Calculated properties

VZrBa2O6 in I4/mmm, no. 139 by r²SCAN → max. atomic spin moment m_s 0.970 Bohr magnetons
VNaKF5 in Cmcm, no. 63 by r²SCAN → max. atomic spin moment m_s 1.850 Bohr magnetons
VMoTe4 in P-6m2, no. 187, -1.5% biaxial strain in the (0001) plane by r²SCAN → max. atomic spin moment m_s 1.179 Bohr magnetons
BaCaMnF6 in Aea2 by PBE+U → max. atomic spin moment m_s 4.670 Bohr magnetons
MnS in Cmc21 by LDA → max. atomic spin moment m_s 3.596 Bohr magnetons [lab value: MnS (α, Fm-3m): ordered moment 5 μB (for Mn, low temperature, neutron diffraction)]
CdFeTe2 in P-4m2, +1% biaxial strain in the (001) plane by PBE → max. atomic spin moment m_s 3.029 Bohr magnetons, energy difference ΔE with respect to the unstrained lattice 0.658 meV per atom, mean in-plane stress (negative in compression) 0.396 GPa
YCrCo4 in Immm by PBE → max. atomic spin moment m_s 1.630 Bohr magnetons
MnSnO3 in R3c, -1% biaxial strain in the (0001) plane by PBEsol (remark: doubtful: differences from other cells or methods may come from unequal k-meshes, smearings or other settings) → max. atomic spin moment m_s 3.872 Bohr magnetons
NbMnLiO4 in P4322, no. 95 by r²SCAN → max. atomic spin moment m_s 4.450 Bohr magnetons
NiIrCa3O7 in I4mm, no. 107 by PBE+U → max. atomic spin moment m_s 1.400 Bohr magnetons
AlNi2Hf3 in Fd-3m, no. 227 by PBE → max. atomic spin moment m_s 0.000 Bohr magnetons
Rb3Mn2VO6 in P-1 by r²SCAN → max. atomic spin moment m_s 3.670 Bohr magnetons
VBiS4 in P2/m, no. 10 by PBE+D3(BJ) (remark: doubtful) → max. atomic spin moment m_s 0.180 Bohr magnetons
V3AgO8 in P21/m, no. 11 by PBE+U → max. atomic spin moment m_s 0.000 Bohr magnetons
RuSc2LaO6 in R3, no. 146 by vdW-DF-cx → max. atomic spin moment m_s 0.761 Bohr magnetons
VMnAs2Br2 in Pm, no. 6, at 0.5 GPa by PBEsol → max. atomic spin moment m_s 2.881 Bohr magnetons
NbVO4 in Cmmm, no. 65, spins alternating (110) planes by HSE03 → max. atomic spin moment m_s 1.463 Bohr magnetons
AlInMnO4 in Imma, no. 74 by PBE+U → max. atomic spin moment m_s 4.590 Bohr magnetons
Ti3Fe5B2 in P4/mbm by PBE → max. atomic spin moment m_s 0.330 Bohr magnetons
CeLaBr6 in P-6, no. 174 by PBE → max. atomic spin moment m_s 0.957 Bohr magnetons
Ta2Mn2O7 in Fd-3m, no. 227, spins ferromagnetic by PBE → max. atomic spin moment m_s 4.449 Bohr magnetons
MnCaO2 in C2/m, no. 12 by r²SCAN → max. atomic spin moment m_s 4.514 Bohr magnetons
FeCuLi4O4 in P2/m, no. 10 by PBE (remark: doubtful) → max. atomic spin moment m_s 2.071 Bohr magnetons
Na2H4NiSe2O10 in P-1, no. 2, -2% biaxial strain in the (100) plane by PBE → max. atomic spin moment m_s 1.602 Bohr magnetons, energy difference ΔE with respect to the unstrained lattice 2.664 meV per atom, mean in-plane stress (negative in compression) -1.656 GPa
AlCo2O4 spinel by HSE06 → max. atomic spin moment m_s 2.926 Bohr magnetons
V3Ag2Li4F18 in C2/m, no. 12 by PBE+U → max. atomic spin moment m_s 1.010 Bohr magnetons
rutile-type cobalt fluoride, +2.25% shear strain between [100] and [001] by PBEsol → max. atomic spin moment m_s 2.683 Bohr magnetons, energy difference ΔE with respect to the unstrained lattice 0.660 meV per atom, stress in shear 0.837 GPa [lab value: unstrained CoF2 (rutile, P42/mnm): ordered moment 2.57 μB (powder, for Co, neutron diffraction)]
CrLiGeO4 in Pnma, no. 62 by r²SCAN → max. atomic spin moment m_s 2.900 Bohr magnetons
MnNBr in P-6m2, no. 187, at 4 GPa by LDA (remark: not the ground state) → max. atomic spin moment m_s 4.637 Bohr magnetons
RhMnNaF6 in P42nm, no. 102 by PBE+U → max. atomic spin moment m_s 4.660 Bohr magnetons
monoclinic FePO4 in P21/c by r²SCAN → max. atomic spin moment m_s 4.150 Bohr magnetons [lab value: FePO4 (Pnma): ordered moment 4.15 μB (for Fe, at 2 K, by neutron diffraction, on a powder)]
Ni3CoO4 in P2/m, no. 10, +1.5% uniaxial strain along [100] by PBE+U → max. atomic spin moment m_s 2.617 Bohr magnetons